{"formula": "Ru", "sg": "Fm-3m, cubic", "xc": "PW91", "elastic constant C44 [GPa]": 244.3, "Poisson's ratio (Hill average)": 0.248, "longitudinal speed of sound in a polycrystal [km/s]": 6.775, "transverse speed of sound in a polycrystal [km/s]": 3.924, "elastic Debye temperature [K]": 539.4, "expt.": "Ru (P63/mmc): longitudinal speed of sound = 6530 m/s, or 6.53 km/s, Debye temperature = 600 K (0 K); Ru (hcp, P63/mmc): Poisson's ratio = 0.25, transverse speed of sound = 3740 m/s"}
{"formula": "InGaAlSb3", "sg": "P3m1", "xc": "PET-MAD-S 1.6+D3(BJ) (machine-learned potential)", "elastic constant C44 [GPa]": 20.82, "Poisson's ratio (Hill average)": 0.288, "Vickers hardness (empirical estimate) [GPa]": 3.600, "longitudinal speed of sound in a polycrystal [km/s]": 3.919, "transverse speed of sound in a polycrystal [km/s]": 2.138, "elastic Debye temperature [K]": 226.9}
{"formula": "CdSe", "sg": "P63/mmc, hexagonal", "case": "in the unit cell of CdS", "xc": "DFT-PBEsol", "elastic constant C44 [GPa]": 27.05}
{"formula": "δ-HfN", "xc": "DFT (LDA)", "elastic constant C44 [GPa]": 130.4, "Poisson's ratio (Hill average)": 0.255, "longitudinal speed of sound in a polycrystal [km/s]": 6.174, "transverse speed of sound in a polycrystal [km/s]": 3.540, "elastic Debye temperature [K]": 524.0, "expt.": "C44 = 150 GPa (295 K, neutron scattering), Poisson's ratio = 0.25 (cubic), Debye temperature = 291 K (NaCl type, 298 K, diffraction, X-ray Debye-Waller factors)"}
{"formula": "Au", "sg": "Fm-3m", "xc": "revTPSS", "elastic constant C44 [GPa]": 45.96, "Poisson's ratio (Hill average)": 0.419, "longitudinal speed of sound in a polycrystal [km/s]": 3.372, "transverse speed of sound in a polycrystal [km/s]": 1.258, "elastic Debye temperature [K]": 165.2, "expt.": "C44 = 42 GPa (fcc, 298 K), Poisson's ratio = 0.41 (293 K), longitudinal speed of sound = 3.24 km/s (polycrystal, 295 K), transverse speed of sound = 1200 m/s (293 K, hard drawn), Debye temperature = 178 K (fcc, 298 K, calorimetric)"}
{"formula": "Au3Ag3Sb2", "sg": "P-6m2", "xc": "PET-OMat-S (machine-learned potential)", "elastic constant C44 [GPa]": 17.27}
{"formula": "Mg2PbAsBr3", "sg": "P4/mmm", "xc": "PET-OMat-S (machine-learned potential)", "elastic constant C44 [GPa]": 15.17}
{"formula": "AlIn3AsSb3", "sg": "R3m", "xc": "PET-OMat-S+D3(BJ) (machine-learned potential)", "elastic constant C44 [GPa]": 18.23, "Poisson's ratio (Hill average)": 0.301, "Vickers hardness (empirical estimate) [GPa]": 3.292, "longitudinal speed of sound in a polycrystal [km/s]": 3.801, "transverse speed of sound in a polycrystal [km/s]": 2.027, "elastic Debye temperature [K]": 212.9}
{"formula": "HfSiSe", "sg": "P4/nmm, tetragonal", "xc": "PBE+D3(BJ)", "elastic constant C44 [GPa]": 99.97, "Poisson's ratio (Hill average)": 0.218}
{"formula": "Sn2TiSSe5", "sg": "P3m1, trigonal", "xc": "DFT (LDA)", "elastic constant C44 [GPa]": 11.68, "Poisson's ratio (Hill average)": 0.263}
{"formula": "ZrBaP2O8", "sg": "P-3m1, trigonal", "xc": "PET-OMat-S (machine-learned potential)", "elastic constant C44 [GPa]": 37.29}
{"formula": "PbMg2PBr3", "sg": "P4/mmm, tetragonal", "xc": "PET-OMAD-S (machine-learned potential)", "elastic constant C44 [GPa]": 15.72}